AgPN2 (space group No. 122) was studied in r2SCAN meta-GGA, where its E_form equals -0.17 eV atom⁻¹.

Within r2SCAN meta-GGA, V7Ga (space group Im-3m) is found to have an E_form of -0.12 eV atom⁻¹.

Within an estimate of Ce³⁺'s light (r²SCAN+U ΔSCF and a learned potential's force constants), Ga4Ba3O9 (space group No. 2) is found to have an estimated Stokes shift of the Ce³⁺ emission of 0.63 eV and an estimated FWHM of each of the two Ce³⁺ emission bands at 300 K of 318 meV.

Within r²SCAN+rVV10, La4SiTe3 (space group No. 139) is found to have a bulk modulus of 60 GPa.

Within RPA on RPBE's orbitals, for r²SCAN+rVV10's lowest face, ZrHf3C4 (space group No. 221) is found to have a RPA surface energy of 2.09 J m⁻².

Within r2SCAN meta-GGA, TiHf3N (space group No. 12) is found to have a modulus of elasticity in shear of 87 GPa and a Young's modulus of elasticity of 217 GPa.

Within r2SCAN meta-GGA, the (112) facet of AlCu3Pt4 (space group No. 139) is found to have a vacuum work function of 4.88 eV.

Ni4Y7LuF32 (space group No. 8) was studied in r²SCAN+U, where its E_form equals -3.85 eV atom⁻¹.

Within r2SCAN meta-GGA, the (110) surface of NaAlSe2 (space group I4/mcm) (remark: may be polar) is found to have a surface energy γ of 0.95 J m⁻².

Within DFT-LDA, C54 TiGe2 (space group Fddd) is found to have a ρ_calc of 7.09 g/cc, a formation energy with respect to competing phases of -54 meV per atom and a N(EF) of 0.35 per eV per atom. When it is measured, the density is 6.69 g/cm³ (TiSi2 type, X-ray).

Mg2BaO3 (space group No. 71) was studied in r²SCAN, at 300 K with vibrations, where its vibrationally corrected r²SCAN volume at 300 K equals 13.42 A^3/atom.

Bi5Pt2 (space group No. 15) was studied in r²SCAN+rVV10, where its volume equals 27.0 A^3/atom.

Magnéli phase V4O7 (ion: H, by: interstitial, directions: 1) was studied in a search for hops corrected in HSE06 (with a learned potential, which alone relaxed some or all structures), where its hydrogen interstitial migration energy along the most favorable pathway (HSE06) equals 1.288 eV.

Pd5AgSn3 (space group P63/mcm) was studied in RPBE (remark: on (10−10)), where its areal double-layer capacitance Cdl from DFT-RPBE equals 16.1 μF/cm² and its PZC (RPBE) equals -0.19 V.

TlY4S2 (space group No. 63) was studied in r²SCAN+rVV10, where its volume equals 24.8 A^3/atom.

Within the study of adsorption in HSE06 (starting from r²SCAN+rVV10's structures), the (102) surface of Cu2BeSiTe4 (space group I-42m) (remark: at this coverage) is found to have a HSE06-calculated oxygen adsorption energy ΔE_O of 0.40 eV.

Within DFT (PBEsol), V3AsN (space group Cmcm) is found to have a total magnetic moment per atom of 0.00 μB per atom.

Within r2SCAN meta-GGA, TiAlCsO4 (space group No. 44) is found to have a total magnetic moment per atom of 0.00 μB per atom.

Ta8SnMg15N24 (space group No. 1) was studied in r²SCANh, where its E_form equals -1.18 eV atom⁻¹.

Al3Mo4Sc2C3 (space group No. 63) was studied in r2SCAN meta-GGA, where its E_form equals -0.46 eV atom⁻¹.

Within r2SCAN meta-GGA, Ti15RhS32 (space group No. 160) is found to have a modulus of elasticity in shear of 29 GPa and a Young's modulus of elasticity of 74 GPa.

The (100) facet of TeSe2 (space group No. 5) was studied in the study of adsorption in HSE06+D4 (starting from r²SCAN+rVV10's structures), where its E_ads of CO (HSE06+D4) equals -0.13 eV.

Al2GeS (space group No. 122) was studied in HSE06 hybrid DFT, where its calculated energy gap equals 1.77 eV.

Sn2HgMgP4 (space group No. 82) was studied in r2SCAN meta-GGA, where its volume equals 25.2 A^3/atom.

Within r2SCAN meta-GGA, BiAuPd2 (space group No. 225) is found to have an E_form of -0.19 eV atom⁻¹.

La4CoIn (space group F-43m) was studied in DFT-LDA, where its bulk modulus equals 55 GPa.

alpha-GaAgO2 was studied in HSE06 hybrid DFT (remark: or more), where its smallest HSE06 direct gap between the first and second conduction bands near the band edge equals 3 eV.

Within r2SCAN meta-GGA, Al2Rh5Si (space group No. 55) is found to have a Fermi velocity (RMS average) of 3.17 10⁵ m/s, an unscreened plasma frequency along a of 2.15 eV, a plasma energy along the b direction of 2.21 eV and a plasma frequency ωp along c of 3.46 eV.

MnBaTeO6 (space group No. 149) was studied in HSE06 hybrid DFT, where its calculated energy gap equals 4.27 eV.

Manganese dissolved at low concentration in AlRh5Ti2 (space group No. 55) was studied in DFT (PBEsol), where its dissolution energy of manganese equals 0.17 eV, its Mn solution enthalpy at saturation equals 0.18 eV and its ΔV per Mn atom equals -0.2 Å^3.

ZrAg2F7 (space group No. 15) was studied in r²SCAN+rVV10, where its ρ_calc equals 6.25 g/cc, its formation energy with respect to competing phases equals 5 meV per atom and its cohesive energy Ec equals 4.55 eV atom⁻¹.

W8Sc7LaSr16O48 (space group No. 2) was studied in r²SCAN+U (remark: the magnetic order is undecided), where its largest atom-resolved magnetic moment equals 0.44 Bohr magnetons, its volume magnetization μ0M equals 0.09 T and its energy by which FM order is favored over the best competing order equals 0.0 meV per magnetic atom.